Longitudinal speed of sound: calculated and measured

### alpha-Sm
| source | value | notes |
|---|---|---|
| DFT-LDA | 3.03 km/s | calculated |
| PBE+D3 | 3.04 km/s | calculated |
| DFT (r2SCAN) | 2.94 km/s | calculated |
| DFT (PBE) | 3.02 km/s | calculated |
| LAK | 3.13 km/s | calculated |
| experiment | 2.89 km/s | - |
| experiment | 2.875 km/s | 293 K |

### rhombohedral Cr2Se3 (R-3)
| source | value | notes |
|---|---|---|
| DFT (r2SCAN) | 4.64 km/s | calculated |
| experiment | 4.1 km/s | - |
| experiment | 4.098 km/s | polycrystal, quoted from Zhang et al. |

### orthoferrite TmFeO3
| source | value | notes |
|---|---|---|
| r2SCAN+U | 6.27 km/s | calculated |
| experiment | 6.2 km/s | from domain-wall velocity anomaly |

### KAlSi3O8 (P-1)
| source | value | notes |
|---|---|---|
| DFT (r2SCAN) | 6.44 km/s | calculated |
| r2SCAN, from the elastic constants | 6.44 km/s | calculated |
| experiment | 6000 m/s, or 6 km/s | microcline, isotropic average, natural mineral |
| experiment | 5.7 km/s | microcline |

### rock-salt ZrC
| source | value | notes |
|---|---|---|
| WC | 8.324 km/s | calculated |
| DFT (PBE) | 8.198 km/s | calculated |
| r2SCAN+rVV10 | 8.41 km/s | calculated |
| DFT (r2SCAN) | 8.38 km/s | calculated |
| r2SCAN+D4 | 8.4 km/s | calculated |
| experiment | 8.24 km/s | 298 K |

### powellite (CaMoO4)
| source | value | notes |
|---|---|---|
| PET-OMAD-S (machine-learned potential) | 5.434 km/s | calculated |
| PET-OMat-S (machine-learned potential) | 5.293 km/s | calculated |
| DFT (r2SCAN) | 5.735 km/s | calculated |
| DFT (PBEsol) | 5.498 km/s | calculated |
| vdW-DF-cx | 5.596 km/s | calculated |
| experiment | 5.634 km/s | 293 K, Hill average from single-crystal elastic constants |
| experiment | 5.601 km/s | tetragonal, single crystal, 298 K, Hill average of single-crystal constants, adiabatic, ultrasonic pulse |

### rock-salt PbSe
| source | value | notes |
|---|---|---|
| DFT (PBEsol) | 3.357 km/s | calculated |
| DFT (r2SCAN) | 3.363 km/s | calculated |
| DFT-LDA | 3.437 km/s | calculated |
| hybrid DFT (HSE06) | 3.353 km/s | calculated |
| DFT (PBE) | 3.246 km/s | calculated |
| experiment | 3220 m/s, or 3.22 km/s | NaCl type |

### cubic BaSnO3 (Pm-3m)
| source | value | notes |
|---|---|---|
| DFT (PBE) | 6.041 km/s | calculated |
| DFT (PBEsol) | 6.244 km/s | calculated |
| hybrid DFT (HSE06) | 6.408 km/s | calculated |
| revPBE | 5.884 km/s | calculated |
| rVV10 | 6.1 km/s | calculated |
| experiment | 6373 m/s, or 6.373 km/s | cubic, ceramic, ultrasonic pulse-echo |
| experiment | 6150 m/s, or 6.15 km/s | cubic, single crystal, 298 K, flux-grown |
| experiment | 6.37 km/s | at 95% of full density, at room temperature, by ultrasonic pulse-echo, on a polycrystal |